Relaxed structures from a DFT study of Ir on Zn's site in ZnSe (F-43m)

They can include metastable forms and reference structures, such as a clean host or a free molecule. Learned potentials proposed many of the starting structures, and made any amorphous part.

A periodic cell (IrSe27Zn26, charge +1), relaxed in r2SCAN with forces of up to 0.24 eV/Å left:
54
Lattice="-8.4998 0 8.4998 0 8.4998 8.4998 -8.4998 8.4998 0" pbc="T T T"
Zn -5.679 5.716 0.041
Zn -2.836 0.072 2.837
Zn -5.672 2.848 2.825
Zn -2.805 5.576 2.808
Zn -8.46 5.716 2.828
Zn -8.481 11.317 2.875
Zn -5.537 8.386 2.967
Se -4.245 4.214 4.255
Se -7.063 7.045 4.31
Se -9.899 9.905 4.279
Zn -2.961 8.396 5.534
Zn -5.664 0.072 5.662
Zn -5.687 5.576 5.699
Zn -11.333 5.692 5.668
Zn -0.041 5.715 5.674
Zn -8.489 8.491 5.697
Zn -11.323 11.343 5.679
Zn -5.685 11.352 5.683
Se -7.111 4.158 7.113
Se -9.905 7.062 7.097
Se -4.296 7.051 7.068
Se -12.724 9.906 7.102
Se -7.085 9.922 7.091
Se -9.907 12.763 7.091
Ir -8.499 0.281 8.498
Zn -8.499 5.642 8.5
Zn -2.819 5.715 8.459
Zn -11.307 8.491 8.51
Zn -5.691 8.493 8.491
Zn -14.134 11.31 8.523
Zn -8.498 11.344 8.501
Zn -2.875 11.32 8.474
Se -9.817 15.711 9.825
Se -9.886 4.159 9.888
Se -12.695 7.046 9.935
Se -7.093 7.065 9.905
Se -9.912 9.922 9.912
Se -4.273 9.91 9.901
Se -12.73 12.782 9.916
Se -7.088 12.764 9.914
Se -15.442 9.775 10.068
Zn -5.668 5.691 11.328
Zn -8.509 8.494 11.304
Zn -11.318 11.352 11.313
Se -9.932 7.05 12.697
Se -7.096 9.909 12.722
Se -12.752 9.97 12.747
Se -9.925 12.787 12.725
Se -12.75 15.611 12.749
Se -15.578 12.785 12.771
Zn -8.519 11.326 14.116
Se -10.06 9.797 15.431
Se -12.774 12.787 15.578
Se -15.678 15.711 15.679

A periodic cell (IrSe27Zn26, charge +1, atomic moments summing to 1.6 μB), relaxed in r2SCAN with forces of up to 0.20 eV/Å left:
54
Lattice="-8.4998 0 8.4998 0 8.4998 8.4998 -8.4998 8.4998 0" pbc="T T T"
Zn -5.646 5.635 0.054
Zn -2.823 0.039 2.825
Zn -5.651 2.816 2.845
Zn -2.847 5.672 2.84
Zn -0.031 2.887 2.86
Zn -8.442 5.629 2.863
Zn -5.652 8.498 2.853
Se -9.901 9.906 4.249
Se -4.249 4.236 4.251
Se -7.074 7.083 4.254
Zn -8.472 2.885 5.642
Zn -0.059 5.63 5.636
Zn -5.678 0.039 5.672
Zn -2.85 2.816 5.655
Zn -11.328 5.692 5.672
Zn -5.655 5.671 5.659
Zn -8.492 8.499 5.675
Zn -5.67 11.331 5.672
Se -7.083 4.268 7.085
Se -9.916 7.09 7.086
Se -4.247 7.086 7.076
Se -12.758 9.905 7.1
Se -7.078 9.909 7.081
Se -9.923 12.707 7.077
Zn -2.853 5.638 8.443
Zn -11.349 2.881 8.523
Zn -5.648 2.884 8.474
Zn -8.5 5.691 8.499
Zn -11.328 8.5 8.508
Zn -5.672 8.5 8.492
Zn -8.5 11.314 8.499
Ir -8.492 16.982 8.505
Se -9.915 4.268 9.916
Se -12.753 7.085 9.924
Se -7.083 7.089 9.916
Se -15.581 9.938 9.93
Se -9.92 9.91 9.92
Se -4.241 9.906 9.9
Se -7.076 12.708 9.924
Se -12.742 12.761 9.93
Se -9.87 15.531 9.884
Zn -5.671 5.694 11.326
Zn -8.508 8.5 11.324
Zn -11.329 11.33 11.328
Se -9.924 7.083 12.746
Se -9.932 12.76 12.745
Se -12.747 9.931 12.752
Se -7.097 9.907 12.753
Se -15.566 12.76 12.756
Se -12.748 15.601 12.751
Zn -11.343 8.499 14.15
Se -9.91 9.933 15.578
Se -12.754 12.761 15.571
Se -15.627 15.529 15.615

A periodic cell (IrSe27Zn26, charge +3), relaxed in r2SCAN:
54
Lattice="-8.4998 0 8.4998 0 8.4998 8.4998 -8.4998 8.4998 0" pbc="T T T"
Zn -2.897 2.884 0.093
Zn -5.62 5.614 0.069
Zn -5.675 2.853 2.83
Zn -2.857 5.665 2.842
Zn -2.909 0.088 2.887
Zn -0.104 2.877 2.87
Zn -8.436 5.616 2.879
Zn -5.631 8.43 2.868
Se -4.259 4.242 4.243
Se -7.098 7.085 4.255
Se -9.92 9.9 4.266
Zn -5.611 0.087 5.593
Zn -8.413 2.884 5.608
Zn -0.083 5.614 5.603
Zn -5.662 5.665 5.642
Zn -2.885 8.427 5.619
Zn -2.846 2.852 5.654
Zn -11.319 5.671 5.679
Zn -8.508 8.493 5.69
Zn -5.696 11.303 5.677
Se -7.096 4.267 7.079
Se -9.922 7.074 7.076
Se -4.277 7.086 7.082
Se -12.732 9.899 7.081
Se -7.097 9.904 7.078
Se -9.913 12.732 7.087
Zn -5.629 2.878 8.395
Zn -2.899 5.616 8.413
Zn -8.509 5.696 8.491
Zn -11.307 8.493 8.492
Zn -5.712 8.495 8.491
Zn -8.509 11.3 8.491
Ir -8.502 16.912 8.498
Se -15.672 9.854 9.822
Se -9.921 4.266 9.905
Se -12.741 7.086 9.903
Se -7.095 7.075 9.906
Se -9.92 9.905 9.905
Se -4.287 9.901 9.904
Se -12.763 12.728 9.923
Se -7.105 12.731 9.898
Se -9.913 15.613 9.887
Zn -5.7 5.671 11.301
Zn -8.51 8.493 11.292
Zn -11.322 11.304 11.305
Se -9.919 7.086 12.729
Se -12.756 9.931 12.744
Se -7.099 9.9 12.718
Se -15.577 12.726 12.737
Se -9.941 12.728 12.744
Se -12.758 15.548 12.741
Se -12.755 12.727 15.558
Se -15.605 15.612 15.593
Se -9.838 9.835 15.672

A periodic cell (IrSe27Zn26, charge -1, atomic moments summing to 1.6 μB), relaxed in r2SCAN with forces of up to 0.23 eV/Å left:
54
Lattice="-8.4998 0 8.4998 0 8.4998 8.4998 -8.4998 8.4998 0" pbc="T T T"
Zn -2.807 5.615 2.809
Zn -5.601 8.445 2.899
Se -4.248 4.225 4.252
Se -7.076 7.044 4.273
Se -9.913 9.904 4.258
Zn -2.898 8.448 5.601
Zn -5.689 5.616 5.694
Zn -8.493 8.494 5.664
Zn -11.323 11.332 5.678
Se -7.095 4.18 7.1
Se -4.268 7.046 7.081
Se -9.908 7.064 7.092
Se -12.744 9.903 7.087
Se -7.082 9.913 7.085
Se -9.912 12.759 7.086
Ir -8.505 0.349 8.495
Zn -8.5 5.631 8.5
Zn -11.337 8.494 8.505
Zn -5.663 8.496 8.494
Zn -14.155 11.3 8.55
Zn -8.499 11.353 8.5
Zn -11.285 14.222 8.536
Se -9.899 4.18 9.904
Se -12.727 7.044 9.922
Se -7.089 7.066 9.91
Se -9.915 9.913 9.916
Se -4.252 9.904 9.916
Se -12.73 12.771 9.915
Se -7.083 12.76 9.916
Se -9.852 15.668 9.858
Se -15.443 9.892 10.059
Zn -8.506 8.496 11.336
Zn -16.951 11.301 11.347
Zn -5.676 11.332 11.322
Zn -11.335 11.352 11.334
Zn -14.16 14.168 11.339
Zn -8.535 14.222 11.289
Zn -11.302 16.974 11.304
Se -9.918 7.046 12.73
Se -12.75 9.934 12.75
Se -7.083 9.904 12.745
Se -9.918 12.772 12.729
Se -15.582 12.771 12.77
Se -12.75 15.592 12.75
Zn -8.545 11.308 14.149
Zn -14.165 11.352 14.165
Zn -16.963 14.222 14.213
Zn -11.341 14.168 14.158
Zn -14.197 16.974 14.197
Se -10.061 9.91 15.434
Se -12.769 12.772 15.584
Se -15.643 15.668 15.647
Zn -11.347 11.306 16.952
Zn -14.212 14.222 16.964

A periodic cell (IrSe27Zn26, charge -3), relaxed in r2SCAN with forces of up to 0.16 eV/Å left:
54
Lattice="-8.4998 0 8.4998 0 8.4998 8.4998 -8.4998 8.4998 0" pbc="T T T"
Zn -2.712 0.026 2.708
Zn -5.718 2.908 2.843
Zn -5.668 8.537 2.908
Zn -8.518 11.419 2.945
Se -4.259 4.295 4.258
Se -7.098 7.073 4.274
Se -9.956 9.96 4.304
Zn -2.847 2.907 5.714
Zn -5.72 5.673 5.717
Zn -8.498 8.519 5.663
Zn -2.912 8.543 5.669
Zn -8.064 2.07 6.284
Se -12.709 9.842 6.998
Se -7.071 4.251 7.099
Se -9.904 7.069 7.087
Se -4.276 7.075 7.095
Se -7.076 9.953 7.076
Se -9.9 12.821 7.088
Zn -6.274 2.061 8.082
Ir -8.218 0.441 8.217
Zn -8.486 5.622 8.486
Zn -11.318 8.517 8.5
Zn -5.665 8.521 8.496
Zn -8.501 11.387 8.496
Zn -2.946 11.414 8.51
Zn -11.287 14.261 8.639
Se -9.733 15.797 9.73
Se -12.753 12.693 9.776
Se -9.946 4.261 9.943
Se -12.767 7.125 9.927
Se -7.088 7.076 9.906
Se -9.912 9.946 9.912
Se -7.091 12.821 9.897
Se -4.304 9.962 9.955
Se -15.622 9.958 10.227
Zn -14.07 14.098 11.209
Zn -11.332 5.725 11.331
Zn -8.503 8.522 11.323
Zn -11.329 11.533 11.333
Zn -8.649 14.258 11.286
Se -12.595 15.503 12.596
Se -6.994 9.842 12.713
Se -12.74 9.988 12.736
Se -9.93 7.129 12.769
Se -9.769 12.684 12.763
Se -15.55 12.85 12.763
Zn -14.016 16.842 14.016
Zn -14.148 11.389 14.142
Zn -11.213 14.09 14.068
Zn -8.439 5.769 14.205
Se -12.769 12.847 15.55
Se -15.522 15.673 15.518
Se -10.22 9.963 15.614
Zn -14.21 14.268 16.934

A periodic cell (IrSe27Zn26, charge -2, atomic moments summing to 0.8 μB), relaxed in r2SCAN with forces of up to 0.18 eV/Å left:
54
Lattice="-8.4998 0 8.4998 0 8.4998 8.4998 -8.4998 8.4998 0" pbc="T T T"
Zn -2.757 0.003 2.756
Zn -5.71 2.896 2.828
Zn -5.585 8.434 2.95
Zn -8.484 11.349 2.9
Se -4.249 4.271 4.247
Se -7.098 7.064 4.274
Se -9.94 9.942 4.289
Zn -2.959 8.434 5.583
Zn -2.831 2.897 5.705
Zn -5.682 5.683 5.68
Zn -8.496 8.513 5.672
Zn -8.096 2.255 6.236
Se -12.73 9.866 7.013
Se -7.071 4.331 7.096
Se -9.924 7.083 7.087
Se -4.274 7.063 7.1
Se -7.079 9.942 7.081
Se -9.904 12.814 7.098
Zn -6.247 2.226 8.077
Ir -8.292 0.628 8.283
Zn -8.505 5.68 8.509
Zn -11.326 8.536 8.507
Zn -5.675 8.512 8.497
Zn -2.906 11.349 8.483
Zn -8.501 11.378 8.498
Zn -11.292 14.253 8.639
Se -12.759 12.706 9.793
Se -9.774 15.793 9.775
Se -9.905 4.202 9.905
Se -12.727 7.08 9.919
Se -7.085 7.086 9.933
Se -4.289 9.941 9.942
Se -9.919 9.954 9.92
Se -7.098 12.815 9.902
Se -15.443 9.924 10.213
Zn -14.08 14.1 11.234
Zn -11.304 5.648 11.301
Zn -8.509 8.539 11.329
Zn -11.321 11.533 11.328
Zn -8.642 14.251 11.293
Se -9.923 7.081 12.728
Se -7.011 9.868 12.734
Se -12.737 9.978 12.733
Se -12.644 15.507 12.651
Se -9.778 12.695 12.773
Se -15.569 12.82 12.768
Zn -11.23 14.092 14.082
Zn -14.051 16.878 14.051
Zn -8.455 5.764 14.217
Zn -14.157 11.373 14.152
Se -10.22 9.927 15.439
Se -12.771 12.819 15.567
Se -15.581 15.733 15.576
Zn -14.221 14.265 16.948

A periodic cell (IrSe27Zn26, atomic moments summing to 2.4 μB), relaxed in r2SCAN with forces of up to 0.23 eV/Å left:
54
Lattice="-8.4998 0 8.4998 0 8.4998 8.4998 -8.4998 8.4998 0" pbc="T T T"
Zn -5.651 5.66 0.009
Zn -2.841 0.014 2.841
Zn -5.668 2.842 2.832
Zn -8.491 5.66 2.849
Se -4.249 4.245 4.251
Se -7.082 7.084 4.255
Se -9.916 9.916 4.252
Zn -5.659 0.014 5.658
Zn -8.495 2.845 5.662
Zn -2.833 2.842 5.667
Zn -11.331 5.673 5.668
Zn -5.664 5.673 5.664
Zn -0.009 5.662 5.653
Zn -8.502 8.507 5.668
Se -7.08 4.252 7.082
Se -9.915 7.081 7.085
Se -4.254 7.084 7.084
Se -12.747 9.916 7.083
Se -7.081 9.914 7.082
Se -9.913 12.746 7.086
Zn -11.337 2.845 8.506
Zn -5.662 2.846 8.494
Zn -8.5 5.671 8.499
Zn -2.847 5.662 8.49
Zn -11.332 8.508 8.498
Zn -5.668 8.508 8.501
Zn -8.5 11.337 8.5
Ir -8.497 16.979 8.502
Se -9.917 4.253 9.92
Se -12.743 7.083 9.917
Se -7.083 7.081 9.917
Se -15.559 9.932 9.94
Se -9.917 9.914 9.918
Se -4.251 9.916 9.918
Se -12.751 12.746 9.922
Se -7.084 12.747 9.915
Se -9.943 15.545 9.947
Zn -8.505 2.846 11.337
Zn -11.336 5.674 11.336
Zn -5.669 5.674 11.33
Zn -14.155 8.501 11.343
Zn -8.499 8.508 11.332
Zn -11.333 11.338 11.333
Se -9.915 7.083 12.746
Se -7.081 9.916 12.749
Se -15.577 12.746 12.748
Se -12.748 9.923 12.751
Se -9.922 12.745 12.754
Se -12.749 15.579 12.75
Zn -11.342 8.502 14.157
Zn -14.166 11.338 14.166
Se -9.936 9.932 15.563
Se -12.745 12.745 15.578
Se -15.552 15.545 15.556

A periodic cell (IrSe27Zn26, charge +2, atomic moments summing to 0.8 μB), relaxed in r2SCAN with forces of up to 0.17 eV/Å left:
54
Lattice="-8.4998 0 8.4998 0 8.4998 8.4998 -8.4998 8.4998 0" pbc="T T T"
Zn -2.89 2.854 0.037
Zn -5.641 5.651 0.053
Zn -5.675 2.85 2.825
Zn -2.837 5.625 2.823
Zn -2.887 0.083 2.869
Zn -0.059 2.851 2.87
Zn -8.449 5.649 2.864
Zn -5.601 8.412 2.901
Se -4.256 4.229 4.245
Se -7.085 7.066 4.277
Se -9.916 9.901 4.269
Zn -5.633 0.083 5.613
Zn -8.464 2.857 5.608
Zn -0.071 5.652 5.619
Zn -2.919 8.421 5.58
Zn -2.839 2.849 5.662
Zn -5.677 5.626 5.664
Zn -11.328 5.675 5.673
Zn -8.503 8.492 5.69
Zn -5.692 11.32 5.672
Se -7.108 4.216 7.091
Se -9.92 7.067 7.082
Se -4.289 7.072 7.07
Se -12.734 9.9 7.085
Se -7.095 9.911 7.08
Se -9.914 12.746 7.085
Zn -5.635 2.849 8.442
Zn -2.88 5.653 8.428
Ir -8.509 0.033 8.492
Zn -8.509 5.672 8.492
Zn -11.312 8.492 8.498
Zn -5.707 8.493 8.489
Zn -8.507 11.319 8.493
Se -9.909 4.215 9.893
Se -12.725 7.066 9.915
Se -7.096 7.066 9.904
Se -15.566 9.814 9.937
Se -9.921 9.911 9.905
Se -4.283 9.902 9.9
Se -12.753 12.745 9.915
Se -7.098 12.744 9.903
Se -9.888 15.628 9.879
Zn -5.692 5.673 11.308
Zn -8.512 8.494 11.293
Zn -11.329 11.319 11.307
Se -9.93 7.071 12.71
Se -12.762 9.936 12.739
Se -7.101 9.903 12.717
Se -15.583 12.746 12.748
Se -9.939 12.748 12.732
Se -12.76 15.568 12.741
Se -9.953 9.829 15.544
Se -12.767 12.748 15.564
Se -15.623 15.629 15.612

A periodic cell (IrSe27Zn26, charge -2, atomic moments summing to 0.8 μB), relaxed in r2SCAN with forces of up to 0.23 eV/Å left:
54
Lattice="-8.4998 0 8.4998 0 8.4998 8.4998 -8.4998 8.4998 0" pbc="T T T"
Zn -5.654 2.831 2.832
Zn -8.538 5.75 2.792
Zn -11.257 8.456 2.824
Zn -5.568 8.38 3.032
Zn -8.44 11.274 2.954
Se -4.222 4.226 4.27
Se -7.076 7.003 4.345
Se -9.929 9.897 4.334
Zn -5.614 5.637 5.736
Zn -8.491 8.477 5.712
Zn -2.801 8.484 5.692
Zn -11.329 11.344 5.743
Se -7.125 4.258 7.039
Se -12.771 9.867 7.05
Se -9.931 7.055 7.13
Se -4.203 7.059 7.125
Se -7.064 9.903 7.114
Se -9.906 12.773 7.133
Zn -6.491 2.069 7.902
Ir -8.233 0.481 8.531
Zn -8.495 5.625 8.529
Zn -14.191 5.71 8.48
Zn -11.383 8.504 8.524
Zn -5.638 8.476 8.516
Zn -8.502 11.341 8.519
Zn -11.284 14.208 8.697
Se -12.817 12.697 9.788
Se -7.075 7.056 9.933
Se -9.934 9.908 9.925
Se -4.219 9.898 9.935
Se -7.074 12.756 9.933
Se -9.778 15.73 9.856
Se -9.857 4.158 9.959
Se -12.723 7.031 9.969
Se -15.325 9.94 10.317
Zn -11.271 5.613 11.333
Zn -8.503 8.498 11.334
Zn -11.435 11.406 11.259
Zn -14.097 14.071 11.278
Se -7.071 9.906 12.737
Se -9.962 12.782 12.669
Se -12.728 15.533 12.704
Se -9.89 7.045 12.76
Se -12.675 9.922 12.818
Se -15.553 12.786 12.829
Zn -8.573 11.381 14.087
Zn -14.146 16.912 14.125
Zn -14.132 11.335 14.183
Zn -11.331 14.153 14.164
Zn -16.94 14.224 14.265
Se -9.898 9.908 15.493
Se -12.722 12.742 15.622
Se -15.586 15.678 15.654
Zn -11.267 11.271 16.968

A periodic cell (IrSe27Zn26, charge -3), relaxed in r2SCAN with forces of up to 0.16 eV/Å left:
54
Lattice="-8.4998 0 8.4998 0 8.4998 8.4998 -8.4998 8.4998 0" pbc="T T T"
Zn -5.669 2.834 2.844
Zn -11.262 8.454 2.832
Zn -8.47 11.252 2.941
Zn -5.588 8.417 2.979
Se -4.223 4.24 4.27
Se -7.074 7.016 4.326
Se -9.945 9.899 4.349
Zn -5.625 5.656 5.735
Zn -8.488 8.477 5.703
Zn -11.337 11.351 5.756
Se -7.114 4.26 7.044
Se -12.773 9.861 7.045
Se -9.927 7.049 7.123
Se -4.195 7.07 7.124
Se -7.061 9.909 7.108
Se -9.903 12.786 7.129
Zn -6.523 2.026 7.886
Ir -8.242 0.469 8.532
Zn -8.497 5.613 8.531
Zn -11.389 8.497 8.517
Zn -5.633 8.482 8.518
Zn -8.502 11.352 8.517
Zn -11.257 14.237 8.714
Se -12.794 12.706 9.787
Se -12.74 7.024 9.946
Se -7.073 7.054 9.931
Se -9.93 9.901 9.921
Se -4.228 9.904 9.95
Se -7.069 12.763 9.929
Se -9.764 15.791 9.852
Se -9.869 4.168 9.966
Se -15.383 9.959 10.316
Zn -11.27 5.64 11.321
Zn -8.502 8.493 11.349
Zn -11.43 11.404 11.271
Zn -14.098 14.056 11.28
Zn -8.549 14.269 11.267
Se -9.941 12.779 12.666
Se -12.725 15.518 12.704
Se -9.884 7.041 12.776
Se -12.671 9.916 12.812
Se -7.069 9.896 12.755
Se -15.555 12.772 12.809
Zn -8.588 11.362 14.122
Zn -11.271 8.52 14.211
Zn -14.12 11.342 14.166
Zn -11.33 14.131 14.162
Zn -14.164 16.862 14.155
Zn -16.885 14.223 14.265
Se -9.892 9.914 15.542
Se -12.697 12.714 15.617
Se -15.6 15.661 15.679
Zn -14.185 14.19 16.919
Zn -11.244 11.246 16.981

A periodic cell (IrSe64Zn63, charge +1, atomic moments summing to 1.6 μB), relaxed in r2SCAN:
128
Lattice="-11.333 0 11.333 0 11.333 11.333 -11.333 11.333 0" pbc="T T T"
Zn -5.668 5.672 0.009
Zn -8.484 8.467 0.049
Zn -2.816 0.034 2.819
Zn -5.661 2.832 2.836
Zn -8.482 5.641 2.85
Zn -2.844 5.683 2.841
Zn -5.666 8.499 2.841
Zn -0.025 2.886 2.86
Zn -11.28 8.458 2.865
Zn -8.487 11.33 2.854
Se -4.248 4.245 4.248
Se -12.735 12.748 4.246
Se -7.081 7.077 4.252
Se -9.91 9.918 4.256
Zn -5.667 0.008 5.666
Zn -8.494 2.833 5.667
Zn -2.84 2.833 5.665
Zn -11.322 5.672 5.665
Zn -5.667 5.663 5.666
Zn -0.012 5.672 5.667
Zn -14.159 8.51 5.672
Zn -8.488 8.497 5.672
Zn -2.846 8.497 5.66
Zn -11.327 11.333 5.679
Zn -8.499 14.17 5.674
Se -7.085 4.245 7.085
Se -9.916 7.088 7.083
Se -4.252 7.077 7.081
Se -12.748 9.92 7.085
Se -7.08 9.918 7.084
Se -15.584 12.744 7.085
Se -9.913 12.75 7.084
Se -12.749 15.571 7.077
Zn -8.518 0.033 8.512
Zn -5.673 2.831 8.496
Zn -11.311 2.884 8.475
Zn -2.853 5.641 8.482
Zn -14.166 5.69 8.5
Zn -8.49 5.683 8.491
Zn -16.996 8.51 8.508
Zn -11.329 8.509 8.501
Zn -5.668 8.499 8.491
Zn -0.055 8.457 8.466
Zn -14.163 11.337 8.505
Zn -8.5 11.334 8.5
Zn -11.335 14.162 8.5
Zn -5.672 14.17 8.499
Zn -8.503 16.995 8.503
Se -9.919 4.272 9.918
Se -12.752 7.096 9.915
Se -7.081 7.09 9.916
Se -15.584 9.921 9.919
Se -9.915 9.92 9.916
Se -4.246 9.921 9.911
Se -18.43 12.746 9.934
Se -12.749 12.749 9.917
Se -7.082 12.75 9.913
Se -15.591 15.57 9.918
Se -9.913 15.575 9.913
Se -12.757 18.378 9.908
Zn -14.177 2.878 11.348
Zn -8.488 2.879 11.316
Zn -11.333 5.701 11.333
Zn -5.665 5.673 11.323
Zn -14.166 8.51 11.337
Zn -8.501 8.51 11.328
Zn -2.849 8.469 11.283
Ir -22.661 11.338 11.336
Zn -16.991 11.333 11.34
Zn -11.334 11.335 11.333
Zn -5.676 11.334 11.325
Zn -14.167 14.162 11.332
Zn -8.5 14.162 11.334
Zn -11.333 16.972 11.333
Se -12.747 4.272 12.747
Se -15.585 7.09 12.75
Se -7.082 9.921 12.747
Se -9.917 12.749 12.748
Se -4.237 12.747 12.732
Se -7.075 15.57 12.748
Se -15.574 18.424 12.75
Se -12.683 21.211 12.703
Se -9.914 7.097 12.751
Se -18.421 9.921 12.755
Se -12.751 9.92 12.75
Se -15.584 12.75 12.753
Se -21.257 12.766 12.763
Se -18.415 15.593 12.759
Se -12.754 15.575 12.753
Se -9.909 18.378 12.758
Zn -8.501 5.691 14.166
Zn -11.338 8.509 14.165
Zn -5.671 8.51 14.157
Zn -14.167 11.334 14.166
Zn -8.504 11.337 14.161
Zn -16.994 14.169 14.167
Zn -11.332 14.162 14.165
Zn -14.163 16.995 14.163
Se -12.751 7.088 15.583
Se -15.586 9.918 15.582
Se -9.918 9.92 15.581
Se -7.082 12.744 15.581
Se -18.415 12.76 15.586
Se -12.753 12.751 15.582
Se -21.239 15.596 15.588
Se -15.584 15.59 15.584
Se -9.917 15.571 15.588
Se -18.411 18.431 15.585
Se -12.753 18.419 15.581
Se -15.56 21.256 15.561
Zn -8.507 8.51 16.993
Zn -16.999 11.335 17
Zn -11.34 11.333 16.986
Zn -14.167 14.17 16.992
Zn -17 17.009 16.999
Se -12.756 9.918 18.41
Se -9.932 12.748 18.42
Se -15.583 12.759 18.415
Se -18.414 15.59 18.416
Se -12.76 15.595 18.412
Se -21.246 18.419 18.418
Se -15.587 18.43 18.414
Se -18.439 21.256 18.438
Zn -14.177 11.331 19.814
Se -12.739 12.762 21.242
Se -15.584 15.592 21.24
Se -18.424 18.423 21.249
Se -21.315 21.209 21.295

A periodic cell (IrSe64Zn63, charge -1, atomic moments summing to 1.6 μB), relaxed in r2SCAN:
128
Lattice="-11.333 0 11.333 0 11.333 11.333 -11.333 11.333 0" pbc="T T T"
Zn -2.811 5.624 2.813
Zn -5.658 8.48 2.826
Zn -8.422 11.296 2.911
Se -4.246 4.236 4.249
Se -7.08 7.07 4.253
Se -9.91 9.895 4.266
Se -12.748 12.741 4.253
Zn -5.667 -0.001 5.667
Zn -5.666 5.653 5.668
Zn -8.507 8.481 5.675
Zn -2.824 8.481 5.66
Zn -11.326 11.332 5.658
Zn -5.667 11.319 5.667
Zn -14.154 14.159 5.666
Se -7.084 4.236 7.087
Se -9.916 7.058 7.096
Se -4.25 7.07 7.083
Se -12.745 9.911 7.087
Se -7.083 9.899 7.086
Se -15.579 12.747 7.088
Se -9.912 12.748 7.086
Se -12.746 15.585 7.088
Zn -2.911 11.298 8.422
Zn -8.52 5.624 8.522
Zn -11.334 8.488 8.501
Zn -5.672 8.482 8.509
Zn -14.165 11.329 8.501
Zn -8.495 11.331 8.497
Zn -17.002 14.158 8.513
Zn -11.327 14.172 8.501
Zn -14.152 17.013 8.514
Se -9.925 4.196 9.929
Se -12.744 7.066 9.922
Se -7.094 7.059 9.919
Se -15.58 9.911 9.921
Se -9.915 9.909 9.917
Se -4.262 9.896 9.913
Se -18.414 12.741 9.919
Se -12.748 12.749 9.918
Se -7.083 12.748 9.915
Se -15.579 15.585 9.92
Se -9.916 15.592 9.918
Se -12.747 18.437 9.919
Ir -11.337 0.351 11.329
Zn -11.332 5.627 11.334
Zn -14.165 8.488 11.332
Zn -8.499 8.489 11.335
Zn -17.009 11.331 11.34
Zn -11.333 11.331 11.333
Zn -5.655 11.332 11.328
Zn -14.165 14.172 11.339
Zn -8.5 14.173 11.328
Zn -16.984 17.012 11.346
Zn -11.332 17.03 11.334
Zn -19.83 14.129 11.377
Zn -14.114 19.897 11.369
Se -12.737 4.195 12.741
Se -9.919 7.067 12.746
Se -7.084 9.912 12.746
Se -9.917 12.749 12.749
Se -12.748 15.592 12.749
Se -7.085 15.586 12.748
Se -15.568 18.438 12.746
Se -9.917 18.437 12.749
Se -12.675 21.349 12.679
Se -15.57 7.058 12.75
Se -18.401 9.895 12.756
Se -12.749 9.909 12.751
Se -15.581 12.748 12.753
Se -4.25 12.742 12.75
Se -18.399 15.595 12.756
Se -21.115 12.727 12.885
Zn -11.367 19.895 14.117
Zn -14.126 22.639 14.128
Zn -11.331 8.489 14.166
Zn -14.169 11.331 14.17
Zn -8.5 11.329 14.165
Zn -22.622 14.13 14.171
Zn -16.995 14.174 14.173
Zn -11.338 14.173 14.166
Zn -5.664 14.159 14.155
Zn -19.826 16.998 14.173
Zn -14.165 17.022 14.166
Zn -8.512 17.014 14.153
Zn -16.99 19.838 14.168
Se -12.747 7.059 15.572
Se -15.58 9.899 15.583
Se -9.919 9.911 15.581
Se -12.751 12.748 15.582
Se -7.086 12.747 15.58
Se -18.377 12.764 15.623
Se -21.243 15.595 15.601
Se -15.578 15.599 15.579
Se -9.918 15.586 15.581
Se -18.414 18.424 15.585
Se -12.745 18.438 15.569
Se -15.578 21.259 15.579
Zn -11.338 11.332 17.01
Zn -19.826 14.174 17.005
Zn -14.172 14.175 16.995
Zn -8.511 14.159 17.002
Zn -22.653 17.012 17.015
Zn -16.999 17.008 17
Zn -11.345 17.014 16.984
Zn -19.831 19.837 17.008
Zn -14.168 19.838 16.991
Se -12.753 9.896 18.403
Se -9.916 12.742 18.416
Se -15.622 12.764 18.377
Se -18.42 15.599 18.421
Se -12.755 15.597 18.398
Se -21.253 18.438 18.431
Se -15.584 18.424 18.415
Se -18.42 21.259 18.421
Zn -11.374 14.135 19.827
Zn -17.004 14.175 19.827
Zn -19.833 17.022 19.834
Zn -14.173 16.999 19.826
Zn -17.008 19.838 19.832
Zn -22.63 19.897 19.885
Zn -19.872 22.638 19.873
Se -12.888 12.739 21.11
Se -15.6 15.597 21.244
Se -18.43 18.438 21.254
Se -21.321 21.349 21.324
Zn -14.171 14.135 22.624
Zn -19.883 19.896 22.631
Zn -17.015 17.014 22.654
